DFT results

Crystal, Space group, observed, Theory, Atomic volume [Å^3/atom]
Ga8Eu3, Immm, volume 22.65 Å³/atom (diffraction), r²SCAN, 21.9
Sn2GaMg3, C2/c, -, r²SCAN, 22.0
Ga2TiZr2, Immm, -, r²SCAN, 19.1
Rb6RhF12, P-1, -, r²SCAN, 19.0
Au4Pd3Y2, C2/m, -, r²SCAN, 18.4
WPr2C2, P4_2/mnm, -, r²SCAN, 17.9
Sn4Mn6LaGe2, P6/mmm, -, r²SCAN, 19.4
Rh6WNb, P-6m2, -, r²SCAN, 14.2
Pt3PdNi7, P1, -, r²SCAN, 12.4
NpPrO2I2, P4mm, -, r2SCAN+rVV10, 25.3
AuFe2Y5, I4/mcm, -, r²SCAN, 24.8
ZrCu3NaTe4, P-43m, -, r2SCAN+rVV10, 28.1